Computed values

Formula	Symmetry	Case	Method	Remark	Result	lab value
TlSe-type InS2Tl	I4/mcm, No. 140	-	GGA-PBEsol	-	mean atomic volume 24.8 Å^3/atom	InS2Tl (P63/mmc): volume = 23.63 Å³/atom (diffraction)
BaILaO6	P312, No. 149	fixed BaLuO6I cell	r²SCAN	-	calculated smallest direct gap 3.110 eV	-
Cu6MnSc4Ti	P-3m1, No. 164	-	PET-OMat-S (machine-learned potential)	-	enthalpy of formation -0.15 eV atom⁻¹	-
ordered Hg0.6Zn0.4S	R3m, No. 160	-	r²SCAN	-	ρ 6.347 g/cm^3; mean nearest-neighbour distance 2.430 Å; lattice parameter along the a axis 4.015 Å; c-axis length 50.20 Å; average S-site bond length (4 nearest neighbors) 2.481 Å	-
double perovskite MoO6Sr2Ti	Fm-3m, No. 225	-	r²SCAN	-	calculated Eg 0.00 eV	-
Au9Fe7	I4/mmm, No. 139	-	EAM (force field)	not the ground state; doubtful: it relaxed to a cell whose proportions differ from the given one's by over 8%	wavenumber of the lowest-lying optical phonon at the Brillouin zone centre (negative if imaginary) 45.51 cm-1	-
InMgRu	Amm2, No. 38	-	r²SCAN	-	mean atomic volume 17.0 Å^3/atom	-
AuCsHgSe2	Cmme, No. 67	-	GGA-PBEsol	-	K0 18 GPa	-